{"formula": "BaTeO2F4", "sg": "Cm", "xc": "DFT-r2SCAN", "computed band gap [eV]": 3.21}
{"formula": "SrGaSn", "sg": "P3m1", "xc": "DFT-r2SCAN", "computed band gap [eV]": 0.00}
{"formula": "Sn3SeS2", "sg": "P21/m, monoclinic", "xc": "DFT-HSE06", "computed band gap [eV]": 0.48}
{"formula": "Pd8Pt11Zn5", "sg": "P4/mmm", "xc": "DFT-r2SCAN", "computed band gap [eV]": 0.00}
{"formula": "cubic perovskite LiBaF3", "xc": "DFT-HSE06", "computed band gap [eV]": 8.78, "experiment": "band gap 9.8 eV"}
{"formula": "K2TeO3", "sg": "P63, hexagonal", "xc": "DFT-HSE06", "computed band gap [eV]": 5.07}
{"formula": "KBa2LuSi2O8", "sg": "C2/c, monoclinic", "xc": "DFT-r2SCAN", "computed band gap [eV]": 5.44}
{"formula": "KLiS", "sg": "P4/nmm, tetragonal", "xc": "DFT-HSE06", "computed band gap [eV]": 4.26}
{"formula": "Pb2FeVO6", "sg": "I4mm, tetragonal", "xc": "r2SCAN+U", "computed band gap [eV]": 1.01}
{"formula": "GaBF4", "sg": "Pbcn", "xc": "DFT-HSE06", "computed band gap [eV]": 6.05}
{"formula": "NaNbN2", "sg": "R-3m, rhombohedral", "xc": "DFT-HSE06", "computed band gap [eV]": 1.90}
{"formula": "AlBS3", "sg": "Cc, monoclinic", "xc": "DFT-r2SCAN", "computed band gap [eV]": 2.57}
{"formula": "K2PdIF3", "sg": "Amm2, orthorhombic", "xc": "DFT-HSE06", "computed band gap [eV]": 1.55}
{"formula": "NiGeSe", "sg": "P21/c, monoclinic", "xc": "DFT-HSE06", "computed band gap [eV]": 0.00}
{"formula": "beta-KBiSe2", "xc": "DFT-HSE06", "computed band gap [eV]": 1.71, "experiment": "band gap 1.09 eV (powder, diffuse reflectance)"}
{"formula": "CsBr4Cl", "sg": "Cmcm, orthorhombic", "xc": "DFT-HSE06", "computed band gap [eV]": 3.04}